LiNbO3-type ScFeO3 by GGA-PBEsol (remark: the magnetic order is undecided) => largest local moment 3.37 μB, magnetisation μ_0M 0.00 T [observed: ordered moment 3.71 μB (for Fe, 5 K, neutron powder diffraction)]
Ga2Ta2C in P-3m1 by r²SCAN => mass density 11.50 g cm⁻³, atomization energy per atom 6.16 eV/atom, DOS at the Fermi level 0.449 per eV per atom
YLi2ON in P3m1 by r²SCAN => mass density 3.98 g cm⁻³, atomization energy per atom 4.88 eV/atom
GeNb2Te4 in P2_1/c by r2SCAN+rVV10 => rigidity modulus 25 GPa, Young's modulus of elasticity 62 GPa
FeMn in Pmma by r²SCAN => formation energy from the elements 0.1 eV/atom
In6As2Se5S in Cm by r2SCAN+rVV10 => K_0 40 GPa
chalcopyrite ZnSiAs2 in I-42d by the study of doping limits (r2SCAN, against HSE06's band edges) => Fermi-level limit for hole doping, measured upward from the top of the valence band -0.37 eV, upper limit of the Fermi level under n-type doping, measured down from the CBM 0.43 eV
TiPt2Zn in I4/mmm, (112) surface by r²SCAN => surface energy 1.7 J m-2
(1 0 0) orthorhombic perovskite RhSrO3 surface by r²SCAN => WF 5.2 eV
La3BiO4Se3 in Amm2, (013) surface by r²SCAN => surface energy 0.7 J m-2
Cu3Fe2Ta in P6/mmm by GGA-PBEsol => largest local moment 2.00 μB, magnetisation μ_0M 0.00 T, modulus of the electron spin polarization P(E_F) 0.00 %, energy advantage of parallel spin alignment over the best alternative arrangement -32 meV per magnetic atom
LiLaNi in P-62m, (30-31) surface, no spin by r²SCAN => WF 2.7 eV
Ag2Te in P212121 by HSE => calculated smallest valence-to-conduction band separation at the same k-point 0.52 eV
MoHfC2 in R3m by r²SCAN => rigidity modulus 200 GPa, Young's modulus of elasticity 490 GPa
CuKCO3 in Ibca by r²SCAN => rigidity modulus 19 GPa, Young's modulus of elasticity 48 GPa
Ni4B2P in Pnma by r²SCAN => calculated band-gap energy 0.0 eV
TaTiSrKN4 in P4/nmm by HSE => calculated band-gap energy 1.3 eV
Cd5HgLi12S12 in C2 by r2SCAN+rVV10 => magnetic moment per atom 0.0 μB/atom
RhRe in Pmma by r²SCAN => v_F (rms) 6.34 10⁵ m/s, plasma frequency along the a axis 5.98 eV, ω_p (E ∥ b) 6.76 eV, c-axis plasma frequency 4.54 eV
(1 1 2) Ni2Co5 surface in C2/m by r²SCAN (remark: on (112), S nearest to Co and Ni, H to Co) => DFT-r2SCAN reaction barrier for H2S dissociation from the adsorbed molecular precursor 0.11 eV, E_TS for H2S dissociation in r2SCAN -0.55 eV
SiSeS in P2_1/c by HSE => calculated smallest valence-to-conduction band separation at the same k-point 3.72 eV
Mn2TiSi in Fm-3m, interstitial H by r²SCAN => interstitial hydrogen binding energy -0.74 eV, effective volume of one added hydrogen atom 2.7 Å^3, net spin moment change of the simulation cell after inserting one hydrogen atom -1 μB, decrease in total magnetic moment on adding one H atom 1.00 μB
(0 2 1) C49-TiSi2 surface, slab: large by BEEF-vdW, on RPBE's structures => ΔE_ads of Cl* (DFT, BEEF-vdW) -1.39 eV, E_ads of OH (BEEF-vdW) -1.18 eV, BEEF-vdW adsorption energy difference E_ads(Cl) − E_ads(OH) -0.21 eV
Ga2ZnGeP4 in I-42m by G0W0 with the Wannier-Mott model (from r2SCAN) (remark: with the binding by the Wannier-Mott model) => lowest direct exciton energy (G0W0+BSE) 2.24 eV
CdBe3Se4 in I-42m by HSE => calculated smallest valence-to-conduction band separation at the same k-point 3.54 eV
(1 0 -1) Nb4CuLa8Na3O24 surface in P-1 by r²SCAN => surface energy 0.9 J m-2
PtZn2O4 in Imma by derived from HSE06, and from the study of doping limits (r2SCAN, against HSE06's band edges) => width of the Fermi-level window between the doping limits 1.27 eV
BiAgRaTe3 in Cmcm, neutral vacancy on the radium sublattice, under radium-rich conditions by r2SCAN+rVV10 => ΔE_f 5.8 eV
CuPS in Pbcn by r²SCAN => mass density 4.06 g cm⁻³, energy above the lowest-energy combination of other phases 2 meV atom⁻¹, atomization energy per atom 3.71 eV/atom
ZnBe2S3 in Imm2 by HSE => N_v*K* for holes (HSE06) 2.2, m_h* in the lightest direction (HSE06) 0.28 mₑ, HSE06 hole effective mass along the heaviest direction 6.44 mₑ, smallest HSE06 direct gap between the top two valence bands near the band edge 0.14 eV, assured hole Fermi surface complexity factor (HSE06) 2.2, assured valence-band density of states effective mass at the HSE06 level 1.02 mₑ
TaLi8O6 in P-1 by r²SCAN => largest local moment 0.37 μB, magnetisation μ_0M 0.00 T, energy advantage of parallel spin alignment over the best alternative arrangement -8 meV per magnetic atom
wurtzite GaN in P63mc by HSE => calculated smallest valence-to-conduction band separation at the same k-point 3.21 eV, mass density 6.11 g cm⁻³ [observed: band gap 3.44 eV (wurtzite, 300 K), density 6.1 g/cm³ (298 K)]